NiPd₂RuGe₂ (P-4m2) | GGA-PBEsol | volume: 14.1 A^3/atom
AlGa₅P₂As₄ (R3) | MACE-MPA-0 (machine-learned potential) | ΔE_f: -0.40 eV atom⁻¹
carbon (Fd-3m), ε_biax = +1.5% in the (110) plane | PET-OMat-S+D3(BJ) (machine-learned potential) | volume: 5.8 A^3/atom; vs measured: unstrained C (Fd-3m): volume = 5.67 Å³/atom (293 K, diffraction)
Pd₃Hg₂ (C2/m) | MACE-MPA-0 (machine-learned potential) | compression modulus: 113 GPa
Ir₂NbAlCa (I-4m2) | vdW-DF-C09 | density of states N(E) averaged over approximately E_F ± 0.2 eV: 0.827 states/eV per atom
ordered CdS₀.₂Te₀.₈ (R3m), [1-100] axis strained uniaxially by -0.8% | Stillinger-Weber (force field) | volume: 31.9 A^3/atom
NbW5 (P-3m1) | SevenNet-l3i5 (machine-learned potential) | ΔE_f: -0.05 eV atom⁻¹
CdTaHf (P4/nmm), in the unit cell of HfTaAg | HSE12 | density of states N(E) averaged over approximately E_F ± 0.2 eV: 0.450 states/eV per atom
ScClI₂ (C2/m) | PET-MAD-S 1.6+D3(BJ) (machine-learned potential) | compression modulus: 12 GPa
InB₄P₃As₂ (Imm2) | PET-OMAD-S (machine-learned potential) (remark: without LO-TO splitting) | highest-frequency Γ mode without LO–TO splitting: 752 1/cm
ZnPt₂TiLa (I-4m2), ε_biax = +1.5% in the (100) plane | SevenNet-l3i5 (machine-learned potential) | energy relative to the unstrained structure: 1.931 meV atom⁻¹ | avg. in-plane stress (+ = tension): 1.025 GPa
Al₃PtTi₂ (Cmmm) | EAM (force field) (remark: doubtful: it relaxed to a cell whose proportions differ from the given one's by over 8%; without LO-TO splitting) | highest-frequency Γ mode without LO–TO splitting: 297 1/cm
barium metastannate (Imma) | DFT-LDA | volume: 13.9 A^3/atom; vs measured: BaSnO3 (Pm-3m): volume = 13.87 Å³/atom (diffraction)
full-Heusler AlCo₂Mn, ε_biax = -0.8% in the (001) plane | HSE12s (remark: doubtful) | volume: 14.1 A^3/atom
TiAgZnCd (P4mm) | GGA-PBEsol | ρ(300 K): 17.4 μΩ·cm
InCo₂Ti (Fm-3m) | PBEsol+DMFT | largest local d moment surviving at long times in the paramagnet: 0.475 Bohr magnetons | maximum instantaneous local moment of a d shell: 1.594 Bohr magnetons | quasiparticle mass enhancement: 1.960